First-principles data

Task: estimate the B3LYP result for HfS7SeSn3 (space group Pm) (+2% strain along [100], no Poisson relaxation) (remark: doubtful: the step to a band edge, which was taken from another method's bands, may not hold here).
Answer: calculated E_g^dir 1.551 eV

When K2CrO4 (Pnma) is measured, the volume is 16.84 Å³/atom (diffraction).
Q: What does DFT (PBEsol) give for K2CrO4 (space group Cmcm)?
A: The cell volume per atom is 18 Å³/atom.

Q: What does DFT (PBEsol) give for CdMg2O4Zn (space group P3m1) (+1% isotropic strain within the (11-20) plane)?
A: The E_strain is 1.341 meV atom⁻¹ and the avg. in-plane stress (+ = tension) is 1.675 GPa.

Task: estimate the WC result for AgSe (space group Fm-3m).
Answer: density of states within about 0.4 eV of the Fermi energy 0.475 states/eV per atom

Task: estimate the DFT (PBEsol) result for Ruddlesden-Popper Sr2SnO4 (space group I4/mmm).
Answer: cell volume per atom 15 Å³/atom

Q: What does r2SCAN meta-GGA give for CrN2Nb (space group R-3m) (under an applied pressure of 20 GPa) (remark: doubtful: it relaxed to a cell whose proportions differ from the given one's by over 8%)?
A: The density of states within about 0.2 eV of the Fermi energy is 0.486 states/eV per atom, the Fermi-surface average of v_F is 4.362 10⁵ m/s, the spin polarisation in the vicinity of the Fermi level is 40.16 % and the maximum local spin moment is 2.599 Bohr magnetons.

Task: estimate the RPBE result for CuIn5S4Se4 (space group Cmm2) (remark: doubtful: the gap is so narrow that the bands may be inverted).
Answer: conduction-band effective mass 0.13 m₀

Q: What does DFT (PBEsol) give for Cd2MgS3 (space group Imm2)?
A: The conduction-band effective mass is 0.18 m₀.

Q: What does CHGNet 0.3.0 (machine-learned potential) give for O5RuW (space group Amm2)?
A: The cell volume per atom is 14 Å³/atom.

Q: What does r²SCAN+rVV10 give for Al4SSe3 (space group P3m1) (under biaxial strain of +2.4% in the (0001) plane, other dimensions fixed)?
A: The calculated E_g is 1.4 eV.

Task: estimate the DFT (PBEsol) result for Li2TaNbO6 (space group Fm-3m) (remark: doubtful).
Answer: conduction-band effective mass 0.39 m₀

Task: estimate the DFT (PBEsol) result for GeSiTi2 (space group Pmmm).
Answer: lattice parameter along the a axis 3.631 Å, cell parameter along the b axis 3.771 Å, c lattice constant 4.346 Å, crystal density 5.481 g/cc, average nearest-neighbour interatomic distance 2.617 Å and shortest Si–neighbor distance in the first coordination shell 2.617 Å

Task: estimate the PBEsol+D3 result for CdHgTe2 (space group P3m1).
Answer: calculated E_g^dir 0.336 eV

Task: estimate the DFT-LDA result for F2O2W (space group Pmc2_1) (+2% isotropic strain within the (100) plane).
Answer: cell volume per atom 19 Å³/atom

Task: estimate the GFN1-xTB (tight binding) result for AlGaP2 (space group P-4m2).
Answer: K_0 70 GPa

Q: What does SCAN give for HfSi4Ta2Zr (space group Pmm2) (under biaxial strain of +3% in the (001) plane, other dimensions fixed)?
A: The calculated E_g is 0.0 eV.